Simulation summary

* Fe-Rh compound Fe₃Rh (No. 221): LDA (remark: not the ground state) density of states within about 0.2 eV of the Fermi level 1.466 states/eV per atom, mean Fermi velocity 3.882 10⁵ m/s, largest spin moment on one atom 0.000 μB, spin polarisation near the Fermi level -44.50 %
* MgAl2O4 spinel (Fd-3m), -1.6% biaxial strain in the (111) plane: MS-B86bl energy relative to the unstrained cell 7.113 meV/atom, mean in-plane stress, positive in tension -7.216 GPa
* In₃Ga₂AsSb₄ (No. 160), uniaxially strained by -0.75% along [0001]: PBEsol theoretical band gap 0.00 eV
* ZrGeO4 (I41/amd): optB88-vdW electron effective mass 0.55 electron masses
* orthorhombic CuTe, +3% equibiaxial strain in (001): r2SCAN+D3(BJ) lattice constant a 3.301 Å, lattice constant b 4.093 Å, lattice constant c 6.815 Å, density 6.894 g/cm³, mean distance to the nearest neighbour 2.600 Å, shortest distance from Te to its first shell of neighbours 2.600 Å; vs experiment: CuTe (Pmmn): a = 3.155, b = 4.092, c = 6.956 Å (diffraction, on the paper's own axes); unstrained CuTe (vulcanite, Pmmn): density 7.1 g/cm³ (calculated from X-ray cell)
* YZnNS (No. 166): HSE06+D3(BJ) theoretical band gap 1.93 eV
* CsRbZn2Bi2 (P-3m1): HSE06 (remark: doubtful: it includes the strain energy of another functional's geometry) formation energy -0.35 eV per atom
* Ba₂Ca₂SiGeS₈ (No. 6): r2SCAN hole mass (harmonic mean over directions) 0.875 m_e, highest zone-centre vibration of the computed cell 552.5 cm⁻¹
* PbTi₂SnO₆ (lead titanium tin oxide) (No. 38), +3.6% equibiaxial strain in (001): DD-PBE0 theoretical band gap 2.21 eV
* V-Au compound V₄Au (No. 87): PBEsol+DMFT largest lasting moment of a d shell in the paramagnet 0.291 μB, largest instantaneous moment of a d shell 1.924 μB, mass enhancement of the quasiparticles 1.347
* SrAg5Cd (I-4m2): HSE06 density of states within about 0.2 eV of the Fermi level 0.381 states/eV per atom
* MgCd₃Zn₂Se₆ (magnesium cadmium zinc selenide) (No. 156), +1.6% equibiaxial strain in (112̄0): PBEsol energy relative to the unstrained cell 3.425 meV/atom, mean in-plane stress, positive in tension 1.340 GPa
* MgCd₂ZnTe₄ (magnesium cadmium zinc telluride) (No. 160): r2SCAN+D4 (remark: doubtful: it includes the strain energy of another functional's geometry) formation energy -0.65 eV per atom
* Gd₃ScO (gadolinium scandium oxide) (No. 221), P = 1.5 GPa: PBEsol (remark: not the ground state) volume 22.0 Å³ per atom
* Ni2CuAl3 (P-3m1): LDA volume 11.7 Å³ per atom
* Cs₂ZnF₅ (cesium zinc fluoride) (No. 123): LDA lowest optical phonon at the zone centre (negative if imaginary) 64.93 cm⁻¹